Computed values

Q: What does PBE give for Sr3CdFe2O6 (space group C2/m) (+1.6% biaxial strain in the (100) plane)?
A: The net magnetic moment is 0.56 μB/atom.

Task: estimate the LDA result for PbGaFe2Pr (space group I4mm) (remark: not the ground state; 4f moments left out).
Answer: net magnetic moment 0.64 μB/atom

Task: estimate the r2SCAN result for HgMnBa2S4 (space group P4/mmm).
Answer: net magnetic moment 0.55 μB/atom

Task: estimate the PBEsol result for β-Co ([110] axis strained by -1.5%, remaining dimensions unchanged).
Answer: net magnetic moment 1.60 μB/atom
Experiment gives unstrained Co (fcc, Fm-3m) a saturation moment per atom of 1.7 μB (bulk phase value).

Q: What does LAK give for CuVSSe (space group Pmm2) (+1% biaxial strain in the (001) plane)?
A: The net magnetic moment is 0.50 μB/atom.

Q: What does PBE+U give for MnTe2O6 (space group P21/c)?
A: The net magnetic moment is 0.33 μB/atom.

Q: What does SCAN give for CrO (space group P42/mmc) (biaxial ε∥ = +1.6%, (001) plane)?
A: The net magnetic moment is 0.00 μB/atom.

Q: What does PW91 give for AlFe (space group Pm-3m)?
A: The net magnetic moment is 0.35 μB/atom.

Task: estimate the PBE+U result for Ca2GeCrO5 (space group Cm).
Answer: net magnetic moment 0.15 μB/atom

Q: What does HSEsol give for WReSe4 (space group P-6m2) (at 2 GPa)?
A: The net magnetic moment is 0.17 μB/atom.

Q: What does LAK give for BiFeI (space group Pmn21) (-2.25% [001] uniaxial strain)?
A: The net magnetic moment is 0.65 μB/atom.

Task: estimate the LAK result for AlCu2Mo (space group F-43m) (using the NiCu2Al cell parameters) (remark: doubtful).
Answer: net magnetic moment 0.53 μB/atom

Task: estimate the PBE+D3(BJ) result for VLaS4 (space group P2/m).
Answer: net magnetic moment 0.32 μB/atom

Task: estimate the r2SCAN result for VO2 (space group Pmc21) (remark: not the ground state; doubtful: the cell's symmetry or starting geometry may have kept it from a lower structure).
Answer: net magnetic moment 0.00 μB/atom

Task: estimate the LDA result for CrTe2 (space group Pa-3).
Answer: net magnetic moment 0.78 μB/atom
Measurements on CrTe2 (P-3m1) find a saturation moment per atom of 0.5667 μB.

Task: estimate the r2SCAN result for MnCrSb2 (space group P-3m1).
Answer: net magnetic moment 1.67 μB/atom